Task: estimate the r²SCAN result for CoRuSi4 (space group R-3m).
Answer: energy of formation -0.34 eV/atom

Q: What does GGA-PBE give for SSeZn2 (space group P-4m2)?
A: The energy of formation is -0.79 eV/atom.

Q: What does PBE+D3(BJ) give for NbRe3S4Se4 (space group P3m1)?
A: The energy of formation is -0.47 eV/atom.

Q: What does DFT-LDA give for Ba2O6SnZr (space group P4/mmm)?
A: The energy of formation is -3.15 eV/atom.

Task: estimate the GGA-PBEsol result for BaF4Hg (space group R-3m).
Answer: energy of formation -2.60 eV/atom

Q: What does GGA-PBE give for GaO7ScSi2 (space group C2)?
A: The energy of formation is -2.71 eV/atom.

Q: What does PET-OMat-S (machine-learned potential) give for C14 Laves phase Fe2Ti (space group P6_3/mmc)?
A: The energy of formation is -0.29 eV/atom.
In experiments on Fe2Ti (P63/mmc), the formation enthalpy is -81.6 kJ/mol (at 298 K, by solution calorimetry).

Task: estimate the PBE+U result for Co4MnO8Sb (space group C2/m).
Answer: energy of formation -1.63 eV/atom

Task: estimate the r²SCAN result for HfLaNaO6Zr (space group I-4).
Answer: energy of formation -3.55 eV/atom

Task: estimate the rev-vdW-DF2 result for 1T-iridium ditelluride.
Answer: energy of formation -0.13 eV/atom

Q: What does SevenNet-0 (machine-learned potential) give for tin monoxide (space group Cmce) (remark: doubtful: it includes the strain energy of another functional's geometry)?
A: The energy of formation is -1.21 eV/atom.
Experiment gives SnO (P4/nmm) a formation enthalpy of -285.8 kJ/mol (298 K).

Q: What does GGA-PBE give for CoPPb2Rh4 (space group Pbam)?
A: The energy of formation is -0.04 eV/atom.